monoclinic SnGeSi$_2$O$_8$ (No. 5) / GGA-PBEsol / volume: 15.4 Å^3/atom
rhombohedral GeBi$_2$Te$_4$ (No. 166) / GGA-PBEsol / volume: 31.0 Å^3/atom [experimental value: volume = 29.61 Å³/atom (diffraction)]
tetragonal scandium barium niobium oxide (ScBa$_2$NbO$_6$) (No. 123), (001) in-plane biaxial strain of +0.8% / GGA-PBE / volume: 14.4 Å^3/atom
tetragonal scandium aluminum oxide (ScAlO$_3$) (No. 140) / MACE-MPA-0+D3(BJ) (machine-learned potential) / volume: 9.4 Å^3/atom [experimental value: ScAlO3 (Pnma): volume = 9.30 Å³/atom (diffraction)]
Co3NiSi8 (Pmmm), +2% uniaxial strain along [001] / GGA-PBE / volume: 13.0 Å^3/atom
monoclinic potassium iron vanadium oxide (K$_2$Fe$_2$V$_4$O$_{13}$) (No. 12) / PBE+U / volume: 12.9 Å^3/atom
monoclinic indium selenide (In$_6$Se$_7$) (No. 11), +1.6% [010] uniaxial strain / PET-OMat-S (machine-learned potential) / volume: 27.4 Å^3/atom [experimental value: unstrained In6Se7 (P21): volume = 25.55 Å³/atom (diffraction)]
Hf3ZrO8 (P-1) / GGA-PBE / volume: 11.3 Å^3/atom
Ni3Al4 (C2/m) / GGA-PBE / volume: 14.5 Å^3/atom
GdNi5 (P6/mmm), +1.5% uniaxial strain along [11-20] / GGA-PBEsol / volume: 13.2 Å^3/atom [experimental value: unstrained GdNi5 (P6/mmm): volume = 13.79 Å³/atom (diffraction)]
rhombohedral lead zirconium tin oxide (Pb$_2$ZrSnO$_6$) (No. 160), P = 5 GPa / LDA / volume: 13.4 Å^3/atom
orthorhombic hafnium zirconium titanium oxide (HfZrTi$_2$O$_8$) (No. 21) / GGA-PBE / volume: 13.0 Å^3/atom
orthorhombic lithium lanthanum titanium oxide (LiLaTi$_2$O$_6$) (No. 25) / LDA / volume: 11.4 Å^3/atom
tetragonal scandium niobium oxide (ScNbO$_4$) (No. 115), P = 2 GPa / GGA-PBE / volume: 10.7 Å^3/atom
monoclinic Ti$_3$CrCN$_3$ (No. 8) / CHGNet 0.3.0 (machine-learned potential) / volume: 9.4 Å^3/atom
tetragonal Bi$_2$OSe$_2$ (No. 129) / PET-OMat-S+D3(BJ) (machine-learned potential) / volume: 23.8 Å^3/atom
CsCl-type CoAl, P = 3 GPa / GGA-PBEsol / volume: 11.1 Å^3/atom
monoclinic calcium tungsten nitride (Ca$_2$WN$_2$) (No. 12), (100) in-plane biaxial strain of -1.5% / SevenNet-0 (machine-learned potential) / volume: 16.5 Å^3/atom
Ni2AsBr (P-4m2), +1.2% uniaxial strain along [100] / MACE-MPA-0 (machine-learned potential) / volume: 19.2 Å^3/atom
orthorhombic barium silicide (BaSi) (No. 63) / GGA-PBEsol / volume: 30.5 Å^3/atom [experimental value: volume = 30.97 Å³/atom (diffraction)]
Hf2CuAl3 (Cm) / PET-MAD-S 1.6 (machine-learned potential) / volume: 16.7 Å^3/atom
CsInCl4 (P42/nmc) / SevenNet-l3i5+D3(BJ) (machine-learned potential) / volume: 37.8 Å^3/atom
tetragonal tantalum ruthenium boride (Ta$_3$Ru$_5$B$_2$) (No. 127), -2.4% [110] uniaxial strain / GGA-PBE (remark: doubtful: the k-mesh, or the interpolation on it, may be too coarse) / volume: 13.3 Å^3/atom
tetragonal CO$_2$ (No. 136) / PET-OMat-S (machine-learned potential) / volume: 10.8 Å^3/atom [experimental value: CO2 (Pa-3): volume = 14.82 Å³/atom (150 K, diffraction)]